DFT results

In the lab, Fe0.5Ni0.5 (alloy, Fm-3m) at ambient pressure shows an ordered moment of 2.54 μB (single crystal, for Fe, 300 K, disordered, neutron scattering). r²SCAN gives L10 NiFe (8 GPa) a density of electronic states g(E) within roughly 0.2 eV on either side of the Fermi level of 0.560 states/eV per atom, a mean Fermi speed of 5.413 10⁵ m/s, a spin polarization near the Fermi level of -53.81 % and a max. atomic spin moment ms of 2.839 μB. Measurements on CoLaGe (P4/nmm) find a volume of 20.60 Å³/atom (diffraction). r²SCAN gives CoLaGe in P4/nmm (remark: doubtful: it relaxed to a cell whose proportions differ from the given one's by over 8%) a volume of 21.1 Å^3/atom. In experiments on LaTaO4 (Cmc21) at ambient pressure, the volume is 13.61 Å³/atom (diffraction). PET-OMat-S (machine-learned potential) gives LaTaO4 in I41/a (at 5 GPa) a volume of 13.8 Å^3/atom. MS1 gives PdBaSb in P63/mmc a computed E_gap of 0.00 eV. GAM predicts that IrCr5 in P4/mmm ((100) biaxial strain, ε = -2%) (remark: doubtful) has a density of electronic states g(E) within roughly 0.2 eV on either side of the Fermi level of 0.923 states/eV per atom, a spin polarization near the Fermi level of 77.00 % and a max. atomic spin moment ms of 2.430 μB. GW (G0W0 from HSE06) gives BeZnSeTe in Pmm2 (-1% biaxial strain in the (010) plane) a computed E_gap of 2.67 eV. r²SCAN predicts that Mg2LuSbO6 in C2/m has a formation enthalpy of -2.68 eV per atom. HSE06 predicts that Al4Si2SeS in P1 has a formation enthalpy of -0.36 eV per atom. MACE-MPA-0 (machine-learned potential) predicts that FeCo5Zn2 in I4/mmm has a volume of 11.8 Å^3/atom. PET-MAD-S 1.6 (machine-learned potential) gives PbZr5C3Ge3 in P3m1 a volume of 20.9 Å^3/atom. PET-MAD-S 1.6 (machine-learned potential) gives Ag2Ta in P6422 a formation enthalpy of 0.57 eV per atom. LDA gives PbPd5P in P4/mmm a 589 nm reflectivity of 61.39 %, a refractive index at 589 nm of 3.140, an extinction coefficient κ (λ = 589 nm) of 3.923, a refractive index at 193 nm of 1.629 and an extinction coefficient κ (λ = 193 nm) of 1.748. r²SCAN predicts that Co4TaTi3 in P4/mmm (remark: doubtful: it includes the strain energy of another functional's geometry) has a formation enthalpy of -0.21 eV per atom. MS0 predicts that Bi2PtLa2 in P63/mmc (remark: doubtful: it includes the strain energy of another functional's geometry) has a formation enthalpy of -1.07 eV per atom. r2SCAN-L predicts that CdY2Cu2 in P4/mbm (on the lattice of MgY2Cu2) has a density of electronic states g(E) within roughly 0.2 eV on either side of the Fermi level of 0.948 states/eV per atom. PBEsol gives Al4CoPt2Cu in Cmmm a volume of 13.3 Å^3/atom. revTPSS gives AlBN2 in Pmm2 (6 GPa) a directionally averaged hole effective mass (harmonic mean) of 1.156 m_0. MVS gives strontium dioxide in I4/mmm (9 GPa) an electron effective mass m* of 0.56 m_0. PBEsol predicts that MoRb2OCl5 in I4mm ((110) biaxial strain, ε = +1%) (remark: doubtful) has an electron effective mass m* of 1.68 m_0. revTPSS gives Ge2PN3 in P21 an electron effective mass m* of 0.54 m_0. HSE06 predicts that Mn6Mo2CrSi3 in C2/m has a volume of 11.3 Å^3/atom. EV93 predicts that tetrabromosilane in C2/c (8 GPa) has a computed direct band gap of 4.481 eV. vdW-DF-C09 predicts that SbB2NAs2 in Imm2 (3 GPa) has a computed E_gap of 0.00 eV. optPBE-vdW predicts that monosilane in I-43m ((111) biaxial strain, ε = -0.8%) (remark: doubtful) has an electron effective mass m* of 0.98 m_0. r²SCAN gives AlPd7 in I4/mmm ((001) biaxial strain, ε = -1.6%) a strain component in the direction normal to (001) of 2.271 %. r2SCAN50 gives Bi2TeO6 in Cmce a computed direct band gap of 5.766 eV. r²SCAN predicts that FeCo in Pnma has a formation enthalpy of 0.01 eV per atom. PET-MAD-S 1.6 (machine-learned potential) gives SrMgAg5 in I-4m2 (+1% biaxial strain in the (001) plane) a volume of 21.1 Å^3/atom. HSE06 predicts that barium silicofluoride in R-3 (at the lattice parameters of SrSiF6) (remark: doubtful: it relaxed to a cell whose proportions differ from the given one's by over 8%) has a computed E_gap of 9.51 eV. PBEsol gives Pd4SrO8 in R-3m ((0001) biaxial strain, ε = -1.5%) (remark: doubtful: the average over energy may be far from the value at the Fermi level itself, and can even change the other way) a density of electronic states g(E) within roughly 0.4 eV on either side of the Fermi level of 0.824 states/eV per atom. r²SCAN predicts that ZnSn2PbTe4 in P2/m has a mass per unit volume of 6.893 g/cm³, a ⟨dNN⟩ of 3.061 Å, a length of lattice vector a of 7.617 Å, a length of lattice vector b of 4.439 Å, a unit-cell parameter c of 7.703 Å and an angle β between the conventional lattice vectors a and c of 109.3 deg. DSH predicts that AlCsTe2 in Immm (8 GPa) has a computed E_gap of 1.97 eV.